CaBiO2Cl (space group P21/m) by r²SCAN (remark: without LO-TO splitting) -> top optical phonon 593 cm-1
vanadium antimonate (space group Cc) by r²SCAN (remark: without LO-TO splitting) -> top optical phonon 936 cm-1
KNaB2O4 (space group R32) by r²SCAN (remark: without LO-TO splitting) -> top optical phonon 1574 cm-1
Na6MgCl8 Suzuki phase by r²SCAN (remark: without LO-TO splitting) -> top optical phonon 279 cm-1
BiTaO4 (space group P-1) by HSE06 (remark: without LO-TO splitting) -> top optical phonon 929 cm-1
cesium bromate (space group R3m) by r²SCAN (remark: without LO-TO splitting) -> top optical phonon 803 cm-1
barium dititanate (space group C2) by r²SCAN (remark: without LO-TO splitting) -> top optical phonon 885 cm-1; vs observed: highest zone-centre phonon 881.5 cm⁻¹ (confocal Raman)
CsBi(SO4)2 (space group P-3) by r2SCAN+rVV10 (remark: without LO-TO splitting) -> top optical phonon 1268 cm-1